Computed values

Within PBEsol, Cu3TaSe2S2 (Cmm2) is found to have a ΔEf of -0.6 eV per atom.
SrCaZrRuO6 (I-4, tetragonal) was studied in WC (remark: doubtful: it includes the strain energy of another functional's geometry), where its ΔEf equals -2.7 eV per atom.
Within PBEsol, δ′-Ti2N (I41/amd, tetragonal) is found to have a ΔEf of -1.5 eV per atom. In experiments on Ti2N (P42/mnm), the formation enthalpy is -397.4 kJ/mol (handbook value quoted as experimental).
AsN (Cmc21) was studied in PET-MAD-S 1.6 (machine-learned potential) (remark: doubtful: it includes the strain energy of another functional's geometry), where its ΔEf equals 0.3 eV per atom.
Within PBE, MoN (P63/mmc, hexagonal) is found to have a ΔEf of -0.4 eV per atom. In experiments on MoN (phase not stated), the formation enthalpy is -70 kJ/mol.
Within PBEsol, hexagonal LaCl3 (P63/m) is found to have a ΔEf of -2.5 eV per atom. Experimentally, it has a formation enthalpy of -1071 kJ/mol (hexagonal).
Within PBEsol, TiVMo2O8 (P-1, triclinic) is found to have a ΔEf of -2.3 eV per atom.
ordered InP0.2As0.8 (I-4, tetragonal) was studied in PET-OMat-S (machine-learned potential), where its ΔEf equals -0.2 eV per atom.
SnO2 (P3121) was studied in PBE (remark: doubtful: it includes the strain energy of another functional's geometry), where its ΔEf equals -1.3 eV per atom. Measurements on SnO2 (tetragonal, P42/mnm) find a formation enthalpy of -580.7 kJ/mol, or -2.006 eV/atom (298 K).
Within LDA, Sn2C3Si7 (Cm) (remark: doubtful: it includes the strain energy of another functional's geometry) is found to have a ΔEf of 0.4 eV per atom.
Cd3ZnTe2Se2 (Cmm2, orthorhombic) was studied in PBE+D3(BJ) (remark: doubtful: it includes the strain energy of another functional's geometry), where its ΔEf equals -0.4 eV per atom.
Ni6PGa2 (P-62m) was studied in LDA, where its ΔEf equals -0.5 eV per atom.